- CaLa2HfO6 (P21/c): DFT-r2SCAN energy of formation -3.71 eV per atom
- AgSb2O6 (C2/m): DFT-r2SCAN net moment 0.00 μB per atom
- In3Hf6N4 (0001) (P-6m2): DFT-r2SCAN surface energy 0.72 J/m²
- ordered Mg0.25Hg0.25Zn0.5Se (I-42m): r2SCAN+rVV10 energy of formation -0.82 eV per atom
- RaPt2 (P6/mmm): r2SCAN+rVV10 shear modulus 37 GPa, Young's modulus 96 GPa
- double perovskite Sr2NdBiO6: DFT-r2SCAN shear modulus 60 GPa, Young's modulus 155 GPa
- Sr5GdCuMg5O12 (P21/m): DFT-r2SCAN density 5.15 g/cm³, energy above competing phases 127 meV/atom, cohesive energy 5.26 eV/atom
- Li4Ho3ScTe8 (P-3m1): r2SCAN+rVV10 (remark: 4f moments left out) net moment 0.00 μB per atom
- Ru2HfGe (Fm-3m): DFT-r2SCAN net moment 0.00 μB per atom
- Ni3Pd7 (11-2) (C2/m): DFT-r2SCAN adsorption energy of H by r2SCAN -0.50 eV, adsorption energy of O by r2SCAN 0.48 eV, adsorption energy of H less that of O by r2SCAN -0.98 eV
- AlSi12C12NH (P-3m1): DFT-r2SCAN computed band gap 0.75 eV
- YHfPd6 (01-15) (R-3m): DFT-r2SCAN work function 4.20 eV
- La3YTi2O10 (001) (Pm): DFT-r2SCAN surface energy 0.45 J/m²
- wurtzite-derived Mg2PN3: r2SCAN+rVV10 computed band gap 4.28 eV [experimental value: band gap = 5.0 eV (powder, diffuse reflectance)]
- HfTiMn2FeSi (Cmc21): DFT-r2SCAN bulk modulus 119 GPa
- Mo3CoGe8 (C2/m): DFT-r2SCAN bulk modulus 153 GPa
- Y2FeTiO6 (P21/c): DFT-r2SCAN net moment 0.00 μB per atom
- Ti14Sn4TaMoO40 (P-1): DFT-r2SCAN net moment 0.00 μB per atom
- PdSb32O47 (P1): r2SCANh volume 17.3 Å³ per atom
- ordered Ba0.5Sr0.5Bi3 (Fm-3m), H interstitial: r2SCAN+rVV10 (remark: in a cell of 8 atoms) binding energy of one added H atom -0.74 eV, volume that one added H atom takes up 7.0 Å³
- Ba4Mo3O12(SeO3) (P1): DFT-r2SCAN shear modulus 21 GPa, Young's modulus 57 GPa
- alpha-Ce (Fm-3m): DFT-r2SCAN volume 25.4 Å³ per atom [experimental value: Ce (P63/mmc): volume = 34.38 Å³/atom (diffraction)]
- SnTe2 (100) (Pa-3): DFT-r2SCAN ionization potential 4.36 eV
- AuTi15O32 (P-1): DFT-r2SCAN (remark: the magnetic order is undecided) largest atomic moment 0.34 μB, magnetisation 0.02 T, lead of parallel spins over the best other order 0.0 meV per magnetic atom
- LuAsO4 (I41/a): DFT-r2SCAN volume 11.3 Å³ per atom [experimental value: LuAsO4 (I41/amd): volume = 12.53 Å³/atom (diffraction)]
- Tl3TaSe4 (I-43m): DFT-HSE06 computed least direct gap 2.79 eV, computed band gap with spin-orbit coupling 2.36 eV
- rutile-type ZrO2: DFT-r2SCAN net moment 0.00 μB per atom
- Mg3TeSe2 (Cmcm): r2SCAN+rVV10 volume 22.3 Å³ per atom
- NaMgZnBeScSe5 (P1): DFT-r2SCAN volume 21.4 Å³ per atom
- Hf3PdSb7 (100) (P21/m): RPBE adsorption energy of H by RPBE 0.17 eV
- Mg2Ti3Pt23 (R-3m): DFT-r2SCAN volume 15.2 Å³ per atom
- Cs3HfIBr6 (P4/mbm): r2SCAN+rVV10 net moment 0.00 μB per atom